First-principles data

Calculations on B2 RuTa (Pm-3m) with GGA-PBE yield a lattice constant a of 3.174 Å, a density of 14.64 g/cm³ and a mean distance to the nearest neighbour of 2.749 Å. In experiments on it, a = 3.187 Å (diffraction). In experiments on RuTa (L1_0, P4/mmm), the density is 14.83 g/cm³.